Computed values

DFT (LDA) run on YTaO4 (space group P-4m2) finished: calculated smallest direct gap = 2.760 eV; vs measured: YTaO4 (C2/c): optical gap 5.0 eV (single crystal, absorption edge from Tauc plots of polarized transmittance)
DFT-PBE run on Ho3Sc3MnP4 (space group P63mc) finished: lattice constant a = 8.689 Å, lattice constant c = 6.596 Å
DFT-PBE run on HfMoO5 (space group Pmn21), uniaxially strained by -1.2% along [010] finished: energy relative to the unstrained cell = 1.783 meV/atom, uniaxial stress, positive in tension = -3.055 GPa
DFT-PBE run on HfTiN2 (space group P4/mmm) finished: density of states within about 0.2 eV of the Fermi level = 0.418 states/eV per atom, mean Fermi velocity = 7.256 10⁵ m/s
GFN1-xTB (tight binding) run on Ga4P2AsSb (space group Pmm2), ε_biax = -2% in the (100) plane finished: volume = 23.7 Å³ per atom
MACE-MPA-0 (machine-learned potential) run on FeCo7 (space group Pmm2) (remark: without LO-TO splitting) finished: highest zone-center phonon = 229 cm⁻¹
SevenNet-l3i5 (machine-learned potential) run on AgCu5Sn2 (space group Amm2) finished: shear modulus (Hill average) = 19.36 GPa, Young's modulus (Hill average) = 54.70 GPa
PBE0@PBE run on CdTeMoO6, 2D slab finished: ionization energy = 9.26 eV
DFT-PBE run on PbSnF2Br2 (space group P4mm) finished: hole mass (harmonic mean over directions) = 1.387 m_e
DFT-PBEsol run on LaYTi2O6 (space group P4/mmm), on the lattice of LaYSc2O6 finished: density of states within about 0.2 eV of the Fermi level = 0.460 states/eV per atom
HSEsol run on ZrVSe4 (space group Pc) finished: calculated band gap = 0.00 eV
DFT-PBE run on WTiSi2 (space group Pmc21) (remark: doubtful: it includes the strain energy of another functional's geometry) finished: formation energy = -0.36 eV per atom
DFT-PBEsol run on ilmenite-type ZnGeO3 (space group R-3), pressurized to 1.5 GPa finished: lattice constant a = 4.973 Å, lattice constant c = 13.78 Å, density = 6.280 g/cm³, mean distance to the nearest neighbour = 1.899 Å, shortest distance from Ge to its first shell of neighbours = 1.877 Å, longest distance from Ge to its first shell of neighbours = 1.939 Å; vs measured: ZnGeO3 (ilmenite type, high-pressure phase, R-3): a = 4.957, c = 13.86 Å
DFT-PBE run on bcc Mo finished: volume = 15.9 Å³ per atom; vs measured: volume 15.58 Å³/atom (diffraction)
GLLB-SC run on TiO2 (space group P42/nmc) (remark: doubtful) finished: hole mass (harmonic mean over directions) = 1.607 m_e; vs measured: TiO2 (anatase, I41/amd): hole mass 0.8 m_e
DFT-PBE run on Ba2Ni5Ge4 (space group C2/m) finished: volume = 19.4 Å³ per atom
DFT (LDA) run on MoRu (space group P-6m2), ε_biax = -1.2% in the (0001) plane finished: density of states within about 0.2 eV of the Fermi level = 0.825 states/eV per atom, mean Fermi velocity = 5.572 10⁵ m/s, energy relative to the unstrained cell = 8.483 meV/atom, mean in-plane stress, positive in tension = -8.342 GPa
PET-OMat-S (machine-learned potential) run on CsZn2Al2 (space group I4/mmm) finished: elastic constant C11 = 51.45 GPa, elastic constant C12 = 16.62 GPa, elastic constant C13 = 24.10 GPa, elastic constant C33 = 35.28 GPa, elastic constant C44 = -8.73 GPa
DFT (r2SCAN) run on TiCrP (space group P-62m), pressurized to 5 GPa finished: density of states within about 0.2 eV of the Fermi level = 0.472 states/eV per atom
DFT (r2SCAN) run on TiSi4C5 (space group R3m), pressurized to 2 GPa finished: calculated band gap = 1.34 eV
DFT-PBE run on PdNi3Ge2Si2 (space group Pm) finished: volume = 13.8 Å³ per atom
HSE06@PBE run on 3C-SiC, uniaxially strained by -1% along [001] finished: calculated band gap = 2.13 eV; vs measured: unstrained SiC (β, sphalerite, F-43m): band gap 2.3 eV (298 K)
PET-MAD-S 1.6 (machine-learned potential) run on HfSTe, 2D slab, isotropic in-plane strain of +0.5% finished: energy relative to the unstrained cell = 0.534 meV/atom, mean in-plane stress, positive in tension = 0.400 N/m
SevenNet-l3i5 (machine-learned potential) run on Ba2SrTi3O9 (space group Cm), +0.75% biaxial strain in the (001) plane finished: volume = 13.3 Å³ per atom